Computed values

formula & symmetry & system & experiment & theory & result \\
\hline
beta-Ca2O4Si & No. 14 & - & - & hybrid DFT (HSE06) & computed Eg 6.74 eV \\
GeLa2Ni4Sb3 & No. 99 & (111) surface, nonmagnetic calculation & - & DFT (r2SCAN) & surface energy per unit area 0.95 J/m^2 \\
CsGdMgS3 & No. 63 & - & - & DFT (r2SCAN) & formation energy -1.94 eV atom⁻¹ \\
Ag2MgSiSe4 & I-42m & - & - & DFT (r2SCAN) & clamped-ion permittivity ε∞ computed with the r2SCAN functional 6.26 \\
GaO2Pb & No. 166 & (01-15) surface & - & DFT (r2SCAN) & surface energy per unit area 0.09 J/m^2 \\
BaAuGa & P213 & (110) surface & - & r2SCAN+rVV10 & surface energy per unit area 0.88 J/m^2 \\
Bi2InNbO7 & No. 74 & - & - & hybrid DFT (HSE06) & atomic volume 13.7 Å³ per atom \\
Ge2Rh2Y & No. 139 & (103) surface, slab: large & - & RPBE & *CO adsorption energy ΔE from RPBE -1.257 eV \\
BaCo2Ge2 & I4/mmm & - & - & DFT (r2SCAN) & atomic volume 20.2 Å³ per atom \\
Ag7KO28P8 & No. 5 & - & - & DFT (r2SCAN) & atomic volume 12.8 Å³ per atom \\
Al2Cu5Pt & No. 55 & - & - & DFT (r2SCAN) & modulus of elasticity in shear 53 GPa; modulus of elasticity 144 GPa \\
ordered Mg0.75Hg0.25Te & No. 215 & neutral Hg-site vacancy & - & r2SCAN+rVV10 & change in total cell magnetization due to one vacancy 1.98 μ_B \\
S2TeZn3 & No. 9 & substitutional Cl on the S site & - & the study of a defect (r2SCAN, against HSE06's band edges) & defect formation energy at mid-gap under the most favorable growth conditions 0.38 eV \\
SrCaAl4O8 & Imm2 & - & - & DFT (r2SCAN) & magnetic moment 0.00 μB/atom \\
HfW2O8 & P2/c & - & - & hybrid DFT (HSE06) & magnetic moment 0.00 μB/atom \\
CeHf2N4 & Cmcm & - & - & r2SCAN+rVV10 & magnetic moment 0.00 μB/atom \\
K2NiF4-type F4Rb2Zn & - & - & - & r2SCAN+rVV10 & formation energy -2.90 eV atom⁻¹ \\
monoclinic O3V2 & - & - & volume 10.01 Å³/atom (diffraction) & r2SCAN+U+rVV10 & atomic volume 10.1 Å³ per atom \\
CuNdS3Sr & No. 62 & elements: metals & - & DFT (r2SCAN) & lowest antisite pair formation energy 0.33 eV \\
Na2Cu(C3H2O3N3)4·6H2O & No. 2 & - & - & a learned potential, on slabs that it relaxed and DFT didn't & Wulff-averaged surface energy from slabs optimized by a machine learning interatomic potential without DFT relaxation 0.28 J/m^2; fractional contribution of the dominant facet family to the Wulff surface area, using MLFF-relaxed rather than DFT-relaxed slabs 39 %; Wulff shape flatness (MLIP-relaxed slabs, no DFT relaxation) 2.13; equilibrium morphology elongation (slabs optimised with an ML potential, not with DFT) 1.23; ECS sphericity from MLFF-relaxed slabs without DFT relaxation 0.76 \\
Fe14MnSi & No. 65 & Ni interstitial & - & DFT (r2SCAN) & relaxation volume Ω_rel of an interstitial nickel atom 22.5 Å^3; change in total cell magnetisation on addition of one nickel atom 3.51 μ_B \\
Mg32Si15As & Im-3m & - & - & r2SCANh & atomic volume 21.1 Å³ per atom \\
CoFe5Ga2 & No. 115 & elements: metals & - & DFT (r2SCAN) & lowest antisite pair formation energy -0.11 eV \\
Ni3Sn-type AlLa3 & - & - & - & DFT (r2SCAN) & mean E_vac for a set of vacancies 0.95 eV \\